Simulation summary

| crystal | symmetry | case | experimental value | method | remark | result |
|---|---|---|---|---|---|---|
| CdHg$_3$Zn$_2$S$_6$ | P3m1 | - | - | DFT-r2SCAN | - | hole mass (harmonic mean over directions) 0.289 m_e |
| LiPdAl2 | Fm-3m | - | a = 6.046 Å (diffraction) | DFT-PBE | - | lattice constant a 6.104 Å; density 4.886 g/cm³; mean distance to the nearest neighbour 2.643 Å |
| HfZrO$_3$Te | - | free-standing 2D crystal, uniaxial Δa/a$_0$ = +2%, with a the shortest lattice vector | - | DFT-PBEsol | - | energy relative to the unstrained cell 3.583 meV/atom; uniaxial stress, positive in tension 2.834 N/m |
| marcasite-type ruthenium diarsenide | - | - | - | PET-OMAD-S (machine-learned potential) | - | bulk modulus 149 GPa |
| SnGeSi$_4$As$_8$ | Pm | - | - | DFT-PBE | - | lattice constant a 10.15 Å; lattice constant b 3.807 Å; lattice constant c 10.38 Å; density 4.151 g/cm³; mean distance to the nearest neighbour 2.434 Å; β of the conventional cell 115.7 ° |
| CoAuSn8 | C222 | -3% uniaxial strain along [100] | - | SevenNet-0 (machine-learned potential) | - | volume 24.6 Å³/atom |
| BaFeZnAs$_2$ | Pnma | - | - | DFT-PBE | - | magnetic moment 0.00 μB/atom |
| Fe6GeSi | P4/mmm | +2% biaxial strain in the (001) plane | - | SevenNet-0 (machine-learned potential) | - | volume 11.9 Å³/atom |
| Ta$_3$Nb$_4$VN$_8$ | Cm | under biaxial strain of +2.4% in the (001) plane, other dimensions fixed | - | DFT-r2SCAN | - | density of states within about 0.4 eV of the Fermi level 0.107 states/eV per atom; energy relative to the unstrained cell 29.91 meV/atom; mean in-plane stress, positive in tension 17.71 GPa |
| HgZnTe$_2$ | P$\bar{4}$m2 | -4.5% [001] uniaxial strain, lateral dimensions fixed | - | DFT-PBE | - | lowest optical phonon at the zone centre (negative if imaginary) 26.91 cm⁻¹ |
| Nb2C | P-3m1 | - | NbC0.5 (alloy, orthorhombic): band gap = 0 eV (a metal, no gap) | LAK | - | calculated band gap 0.00 eV |
| hexagonal Mn₃PrC₂ | P6/mmm, No. 191 | at the lattice parameters of PrRu₃C₂ | - | DFT (LDA) | - | spin polarisation near the Fermi level 20.88 %; largest spin moment on one atom 1.373 μB |
| TaNbAsP | Pmm2 | +1.6% uniaxial strain along [010], other dimensions held | - | DFT-PBEsol | - | mean distance to the nearest neighbour 2.551 Å; shortest distance from P to its first shell of neighbours 2.519 Å; longest distance from P to its first shell of neighbours 2.565 Å |
| ZrTiSi$_2$ | Pmn2$_1$ | under biaxial strain of +1.6% in the (010) plane, other dimensions fixed | - | DFT-PBE | - | density of states within about 0.2 eV of the Fermi level 0.312 states/eV per atom; energy relative to the unstrained cell 8.463 meV/atom; mean in-plane stress, positive in tension 5.153 GPa |
| PbWN$_2$Se$_2$ | P4mm | - | - | DFT-PBEsol | - | density of states within about 0.2 eV of the Fermi level 0.339 states/eV per atom |
| Si$_2$CGe | Pm | pressure: 1.5 GPa | - | DFT-PBEsol | - | lattice constant a 5.750 Å; lattice constant b 3.445 Å; lattice constant c 6.109 Å; density 3.865 g/cm³; mean distance to the nearest neighbour 2.044 Å; shortest distance from Si to its first shell of neighbours 1.911 Å |
| kesterite Ag$_2$ZnSiSe$_4$ | - | - | - | DFT-r2SCAN | doubtful | hole mass (harmonic mean over directions) 0.438 m_e |
| Ge2Si | C2/m | - | - | DFT-PBE | - | calculated smallest direct gap 0.350 eV |
| fluorite TiO2 | Fm-3m | - | TiO2 (phase not stated): formation enthalpy = -939.7 kJ/mol (298.15 K) | DFT-r2SCAN | - | formation energy -3.07 eV/atom |
| InScO$_3$ | R3c | - | - | DFT-PBEsol | - | hole mass (harmonic mean over directions) 1.810 m_e |
| TaZrCN | P4/mmm | - | - | PET-OMat-S (machine-learned potential) | - | elastic constant C44 122.6 GPa; Poisson's ratio (Hill average) 0.256; longitudinal speed of sound in a polycrystal 6.753 km/s; transverse speed of sound in a polycrystal 3.865 km/s; elastic Debye temperature 563.5 K |
| NbWS$_4$ | P$\bar{6}$m2 | biaxially strained by +2% in the (0001) plane | - | optB86b-vdW | - | density of states within about 0.2 eV of the Fermi level 0.452 states/eV per atom |
| CdHgSe$_2$ | P$\bar{4}$m2 | biaxially strained by -4.5% in the (001) plane | - | Stillinger-Weber (force field) | - | volume 26.6 Å³/atom |
| AgMo$_3$ | Pm$\bar{3}$m | - | - | EAM (force field) | - | lowest optical phonon at the zone centre (negative if imaginary) 130.8 cm⁻¹ |